Co1 Ge1 Pt5 Si2 (#38)
functional: PET-OMat-S (machine-learned potential)
mean atomic volume: 15 Å3/atom

Cd1 Mg1 O3 Zn1 (#8), +2% uniaxial strain along [001]
functional: PBEsol
mean atomic volume: 13 Å3/atom

Hg3 S1 Se1 Te1 (#156)
functional: SevenNet-0 (machine-learned potential)
mean atomic volume: 32 Å3/atom

Mg4MnO5 (R-3m), -0.8% uniaxial strain along [0001]
functional: PBE
mean atomic volume: 10 Å3/atom

LiSbS2 (Pmmm), at 2 GPa
functional: LDA
mean atomic volume: 21 Å3/atom

ordered Hg0.5Zn0.5S (#164)
functional: PBEsol+D3(BJ)
remark: doubtful: it relaxed to a cell whose proportions differ from the given one's by over 8%
mean atomic volume: 21 Å3/atom

Mg5 O6 Zn1 (#12)
functional: SevenNet-l3i5 (machine-learned potential)
mean atomic volume: 10 Å3/atom

In2O3 (P-4m2)
functional: SevenNet-l3i5 (machine-learned potential)
mean atomic volume: 15 Å3/atom
lab value: In2O3 (R-3c): volume 12.61 Å³/atom (diffraction)

iron(III) phosphate-II
functional: r²SCAN
remark: not the ground state
mean atomic volume: 11 Å3/atom
lab value: FePO4 (P3121): volume 13.94 Å³/atom (diffraction)

MnP-type nickel monosilicide
functional: GFN1-xTB (tight binding)
remark: doubtful: it relaxed to a cell whose proportions differ from the given one's by over 8%
mean atomic volume: 14 Å3/atom
lab value: volume 12.15 Å³/atom (diffraction)

ordered In0.8Al0.2P (#44), at 8 GPa
functional: PBEsol
mean atomic volume: 22 Å3/atom

trigonal elemental selenium (#152), +2% biaxial strain in the (0001) plane
functional: r2SCAN+D3(BJ)
mean atomic volume: 28 Å3/atom
lab value: unstrained Se (P3121): volume 26.10 Å³/atom (diffraction)

rock-salt CaS (Fm-3m), -1.5% biaxial strain in the (001) plane
functional: PET-MAD-S 1.6 (machine-learned potential)
mean atomic volume: 23 Å3/atom
lab value: unstrained CaS (Fm-3m): volume 23.03 Å³/atom (diffraction)

Mg1 O3 Zn2 (#156), -0.75% biaxial strain in the (0001) plane
functional: PBE+D3(BJ)
mean atomic volume: 12 Å3/atom

SnGeSeTe (Pmn21)
functional: rev-vdW-DF2
mean atomic volume: 28 Å3/atom

Al4 Ga4 N7 Sb1 (#8)
functional: PBEsol
mean atomic volume: 13 Å3/atom

C2 Ni6 Sc1 Te2 (#6)
functional: MACE-MPA-0 (machine-learned potential)
mean atomic volume: 15 Å3/atom

ordered Hg0.5Mg0.5Se (#156)
functional: WC
mean atomic volume: 28 Å3/atom

Au4O3S3 (C2), +2% biaxial strain in the (001) plane
functional: PET-OMAD-S (machine-learned potential)
mean atomic volume: 17 Å3/atom

Fe6 Ga6 Hf1 (#71)
functional: LDA
mean atomic volume: 13 Å3/atom

Hf1 N4 Nb2 Ta1 (#10)
functional: PBEsol
mean atomic volume: 11 Å3/atom

molybdenum monophosphide (MoP) (#194), +1.5% uniaxial strain along [1-100]
functional: r²SCAN
mean atomic volume: 15 Å3/atom
lab value: unstrained MoP (P-6m2): volume 14.35 Å³/atom (diffraction)

ordered AlP0.5As0.5 (#156), at 2 GPa
functional: PET-OMat-S (machine-learned potential)
mean atomic volume: 22 Å3/atom

Al1 As1 Ga2 Sb4 (#115)
functional: LDA
mean atomic volume: 29 Å3/atom